Computed values

Hf3STe5 (P3m1), Sb incorporated on the Te sublattice (SbTe) (site 5 of 5), 1 in 20; r2SCAN+D3(BJ); lattice parameter a: 3.895 Å; length of lattice vector c: 19.90 Å; ⟨dNN⟩ (dopant site, 3-fold coordination): 2.933 Å; relative change in mean atomic volume: -0.833 %
HfSi2 (C2/c), Ni incorporated on the Hf sublattice (NiHf), 1 in 10; GGA-PBEsol; lattice parameter a: 3.629 Å; b-axis length: 14.37 Å; length of lattice vector c: 3.618 Å; ⟨dNN⟩ (dopant site, 10-fold coordination): 2.711 Å; relative change in mean atomic volume: -0.888 %
Ta4WRu (P4/mmm); r²SCAN; lattice parameter a: 3.203 Å; length of lattice vector c: 9.833 Å; density ρ: 16.61 g/cm3; average distance from each atom to its closest neighbor: 2.767 Å; separation of the closest pair of atoms: 2.760 Å
Ge7Si6C3 (R3m), As substituting for Ge (site 1 of 7), 14.3% As; GGA-PBEsol; lattice parameter a: 3.473 Å; length of lattice vector c: 80.99 Å; ⟨dNN⟩ (dopant site, 4-fold coordination): 2.608 Å; relative change in mean atomic volume: 1.996 %
DyAgTe2 (P-42_1m); GGA-PBEsol; lattice parameter a: 6.950 Å; density ρ: 7.682 g/cm3; average distance from each atom to its closest neighbor: 2.883 Å; separation of the closest pair of atoms: 2.854 Å; vs measured: density = 7.5 g/cm³ (tetragonal, AgGdTe2 type, X-ray)
IrRh2Co4 (C2/m); GGA-PBEsol; lattice parameter a: 8.505 Å; b-axis length: 2.607 Å; length of lattice vector c: 7.587 Å; density ρ: 12.55 g/cm3; average distance from each atom to its closest neighbor: 2.510 Å; β (conventional cell): 94.35 deg
CaPt3Al2 (P6/mmm); r²SCAN; lattice parameter a: 5.594 Å; length of lattice vector c: 3.900 Å; density ρ: 10.67 g/cm3; average distance from each atom to its closest neighbor: 2.648 Å; average distance from Pt to its 8 nearest neighbors: 2.665 Å
BaPd2Au4 (I4/mmm); r²SCAN; lattice parameter a: 7.115 Å; length of lattice vector c: 5.534 Å; density ρ: 13.49 g/cm3; average distance from each atom to its closest neighbor: 2.819 Å; separation of the closest pair of atoms: 2.767 Å
Ca2MgCu2 (P-3m1), Pb incorporated on the Mg sublattice (PbMg), 1 in 6; r²SCAN; lattice parameter a: 4.406 Å; ⟨dNN⟩ (dopant site, 6-fold coordination): 2.694 Å; relative change in mean atomic volume: 0.493 %
ilmenite-type ZnGeO3 (R-3), Hf substituting for Zn, 1 in 8; r²SCAN; lattice parameter a: 5.043 Å; length of lattice vector c: 14.02 Å; ⟨dNN⟩ (dopant site, 3-fold coordination): 2.074 Å; relative change in mean atomic volume: 3.890 %
La3Zn2Ga (P4/mmm), Ag incorporated on the Zn sublattice (AgZn), 1 in 8; r²SCAN; lattice parameter a: 3.746 Å; length of lattice vector c: 11.40 Å; ⟨dNN⟩ (dopant site, 8-fold coordination): 3.316 Å; relative change in mean atomic volume: 0.431 %
stannite Cu2CdSnSe4 (I-42m), W substituting for Sn, 1 in 4; r²SCAN; lattice parameter a: 5.840 Å; length of lattice vector c: 11.38 Å; ⟨dNN⟩ (dopant site, 4-fold coordination): 2.436 Å; relative change in mean atomic volume: -1.212 %
YPdAs2 (C2/m); r²SCAN; lattice parameter a: 5.733 Å; b-axis length: 5.733 Å; length of lattice vector c: 10.01 Å
K3H2GeNO3 (P-1); HSE; lattice parameter a: 6.412 Å; b-axis length: 6.727 Å; length of lattice vector c: 7.219 Å
kullerudite (NiSe2); r²SCAN; lattice parameter a: 4.895 Å; b-axis length: 6.003 Å; length of lattice vector c: 3.648 Å; vs measured: a = 4.89, b = 5.96, c = 3.67 Å (X-ray powder diffraction, on the paper's own axes)
ilmenite CdSnO3 (R-3), Hg substituting for Cd, 1 in 8; r²SCAN; lattice parameter a: 5.486 Å; length of lattice vector c: 15.04 Å; ⟨dNN⟩ (dopant site, 6-fold coordination): 2.425 Å; relative change in mean atomic volume: 0.517 %
HfRhPdSn (F-43m); r²SCAN; lattice parameter a: 6.508 Å; density ρ: 12.20 g/cm3; average distance from each atom to its closest neighbor: 2.818 Å; separation of the closest pair of atoms: 2.818 Å
MgCdSi2P4 (I-4), Sb substituting for Cd, 1 in 4; r²SCAN; lattice parameter a: 5.801 Å; length of lattice vector c: 10.09 Å; ⟨dNN⟩ (dopant site, 4-fold coordination): 2.692 Å; relative change in mean atomic volume: 1.140 %
HfTa5C6 (P4/mmm), Si incorporated on the C sublattice (SiC) (site 3 of 4), 1 in 24; r²SCAN; lattice parameter a: 3.195 Å; length of lattice vector c: 13.55 Å; ⟨dNN⟩ (dopant site, 6-fold coordination): 2.391 Å; relative change in mean atomic volume: 2.044 %
In2S3 (Cm); HSE06+D3; lattice parameter a: 6.697 Å; b-axis length: 3.786 Å; length of lattice vector c: 9.485 Å; density ρ: 4.666 g/cm3; average distance from each atom to its closest neighbor: 2.491 Å; β (conventional cell): 105.3 deg; vs measured: In2S3 (I41/amd): density = 4.63 g/cm³
Fe6Co5Ni (P-3m1); GGA-PBEsol; lattice parameter a: 3.960 Å; length of lattice vector c: 9.715 Å; density ρ: 8.663 g/cm3; average distance from each atom to its closest neighbor: 2.416 Å; separation of the closest pair of atoms: 2.408 Å
B2PSb (R3m), As incorporated on the P sublattice (AsP) (site 2 of 2), 1 in 18; r²SCAN; lattice parameter a: 3.480 Å; length of lattice vector c: 34.09 Å; ⟨dNN⟩ (dopant site, 4-fold coordination): 2.143 Å; relative change in mean atomic volume: 0.375 %
FeCoAl2 (P4/mmm); GGA-PBEsol; lattice parameter a: 2.831 Å; length of lattice vector c: 5.672 Å
Sc2Zr3Zn2 (R3m); r²SCAN; lattice parameter a: 4.823 Å; length of lattice vector c: 21.58 Å